First-principles data

Within MACE-MPA-0+D3(BJ) (machine-learned potential), tetragonal BaCu2O2 (space group #141) is found to have a volume of 16.3 Å³/atom. Experiment gives BaCu2O2 (I41/amd) a volume of 16.48 Å³/atom (diffraction).
Within MACE-MPA-0 (machine-learned potential), monoclinic WP2 (space group #12) is found to have a volume of 14.9 Å³/atom. Measurements on it find a volume of 14.60 Å³/atom (diffraction).
Within PBE, tetragonal CdSnHg2Te2S2 (space group #123) is found to have a volume of 26.7 Å³/atom.
rhombohedral ZnGeSn2O6 (space group #146) was studied in PBEsol, where its volume equals 12.0 Å³/atom.
TlScF4 (space group P4/mmm) was studied in r2SCAN, where its volume equals 17.8 Å³/atom.
Li2AlGaO4 (space group Pc) was studied in PBEsol, where its volume equals 10.4 Å³/atom.
tetragonal Ni2TlS2 (space group #139) was studied in PBEsol, where its volume equals 17.3 Å³/atom. When it is measured, the volume is 18.36 Å³/atom (diffraction).
rhombohedral Cd2I3Cl (space group #166) was studied in r2SCAN+D3(BJ), where its volume equals 34.0 Å³/atom.
Within PBEsol, tetragonal MgNi2O4 (space group #88) is found to have a volume of 9.8 Å³/atom.
Within PBE, monoclinic WMoGe2Si2 (space group #12) is found to have a volume of 14.5 Å³/atom.
Within PBEsol, Mo5As4 (space group I4/m) is found to have a volume of 16.5 Å³/atom.
Within PBE, tetragonal AgGaTe2 (space group #122) is found to have a volume of 31.6 Å³/atom. As measured, it has a volume of 29.51 Å³/atom (diffraction).
Ti2RuCu (space group P4/mmm) was studied in r2SCAN, where its volume equals 14.4 Å³/atom.
Within Stillinger-Weber (force field), rhombohedral Cd2Zn3S4Te (space group #160) is found to have a volume of 23.3 Å³/atom.
Within r2SCAN, KTaO3 (space group R-3) is found to have a volume of 15.3 Å³/atom. As measured, KTaO3 (Pm-3m) has a volume of 12.69 Å³/atom (298 K, diffraction).
Within PET-OMat-S (machine-learned potential), Sc3Al2N5 (space group Immm) is found to have a volume of 10.4 Å³/atom.